Simulation summary

MgCd₅Se₄Te₂ (space group P31m) by PBEsol -> formation energy -0.6 eV/atom
Ti₃VC₃N (space group R3m) by rev-vdW-DF2 (remark: doubtful: it includes the strain energy of another functional's geometry) -> formation energy -1.1 eV/atom
WNiCuAl (space group F-43m) by HSE06 (remark: doubtful: it includes the strain energy of another functional's geometry) -> formation energy 0.2 eV/atom
CsKPdI₃Cl (space group Pm) by HSE06 -> formation energy -1.3 eV/atom
In3Ga2P4Sb (space group R3m) by HSE06 -> formation energy -0.3 eV/atom
Ca₃PbO₅ (space group P4̄3m) by HSE06 -> formation energy -2.1 eV/atom
AuCu (space group Pmma) by OFR2 (remark: doubtful: it includes the strain energy of another functional's geometry) -> formation energy 0.0 eV/atom [experiment: AuCu (P4/mmm): formation enthalpy = -17.99 kJ/mol, or -0.09323 eV/atom (320 K, liquid tin solution calorimetry)]
Ta₂FeCoPd₄ (space group Cmmm) by LDA (remark: doubtful: it includes the strain energy of another functional's geometry) -> formation energy -0.3 eV/atom